Computed values

TlTiS2 [P63/mmc] by DFT (r2SCAN) => volume per atom 21.4 Å³ per atom
ilmenite-type NaNbO3 [R-3] by DFT (r2SCAN) => volume per atom 12.8 Å³ per atom [lab value: volume 12.83 Å³/atom (diffraction)]
Cs₂RbCa₂VMo₂O₁₂ [C2/c] by DFT (r2SCAN) => ΔEf -2.60 eV/atom
cubic hafnia, wavelength: 213, thickness: 1200, diameter: 40, bias: 3, gap: HSE06, bands: semilocal by AMSET (on r2SCAN's bands) => photodiode electron mobility μn 56.0 cm2/V·s, hole mobility in the photodiode 66.5 cm2/V·s